Computed values

SevenNet-l3i5+D3(BJ) (machine-learned potential) run on CSiO4 (C2221) finished: mean atomic volume = 10.4 Å3/atom
SevenNet-0 (machine-learned potential) run on Ca2O6SnTi (P4/mmm, No. 123) finished: mean atomic volume = 12.6 Å3/atom
MACE-MPA-0 (machine-learned potential) run on BaC2MgO6 (R-3c, No. 167) finished: mean atomic volume = 12.8 Å3/atom [lab value: BaC2MgO6 (R32): volume = 12.21 Å³/atom (diffraction)]
MACE-MPA-0 (machine-learned potential) run on Ge2PbSn (R3m, No. 160), +0.5% uniaxial strain parallel to [0001] finished: mean atomic volume = 30.4 Å3/atom
MACE-MPA-0+D3(BJ) (machine-learned potential) run on Pb3ZrTi2O9 (Pm) finished: mean atomic volume = 13.6 Å3/atom
r²SCAN run on CsKH6SnO6 (R3) finished: mean atomic volume = 11.6 Å3/atom
PBE run on Bi6Fe2Sm5 (Pbam, No. 55) finished: mean atomic volume = 29.8 Å3/atom
PBE run on CoFeMn2 (F-43m, No. 216), ε_biax = +1% in the (111) plane finished: mean atomic volume = 11.6 Å3/atom
PBEsol run on CaMg2Bi2 (P-3m1) finished: mean atomic volume = 29.5 Å3/atom [lab value: volume = 29.57 Å³/atom (173 K, diffraction)]
r²SCAN run on Cu2InGaS4 (I-4) finished: mean atomic volume = 19.9 Å3/atom
GFN1-xTB (tight binding) run on BGa5P6 (Cm, No. 8) finished: mean atomic volume = 20.6 Å3/atom
PET-MAD-S 1.6 (machine-learned potential) run on BeHgS8Zn6 (P3m1, No. 156) finished: mean atomic volume = 19.7 Å3/atom